In2TiO5 in Cmcm, no. 63; r2SCAN+rVV10; average volume per atom 13.2 A^3/atom
GaAlSe2S in P-3m1, no. 164; r2SCAN+rVV10; average volume per atom 22.1 A^3/atom
LaPr2BiO4I4 in P4mm, no. 99; DFT (r2SCAN); average volume per atom 26.9 A^3/atom
YGeAsTe in R3m, no. 160; r2SCAN+D4; average volume per atom 26.6 A^3/atom
Sc2W5B7 in Cmcm; DFT (r2SCAN); average volume per atom 10.8 A^3/atom
PbSc11Ga4O24 in P1, no. 1; hybrid DFT (HSE06); average volume per atom 11.6 A^3/atom
Ho2ScHfRe6Ir2 in P3m1, no. 156; DFT (r2SCAN); average volume per atom 17.5 A^3/atom
Cu5Sn4 in P1; DFT (r2SCAN); average volume per atom 17.6 A^3/atom
Zn5TeS6 in P4_2/mmc, no. 131; r2SCAN+rVV10; average volume per atom 20.8 A^3/atom
Zr2Cd3 in R-3m, no. 166; DFT-PBEsol; average volume per atom 20.8 A^3/atom
Be13C5N2 in Amm2, no. 38; DFT (r2SCAN); average volume per atom 7.0 A^3/atom
BaTe in R-3m, no. 166; r2SCAN+rVV10; average volume per atom 43.1 A^3/atom [experiment: BaTe (Fm-3m): volume 42.62 Å³/atom (diffraction)]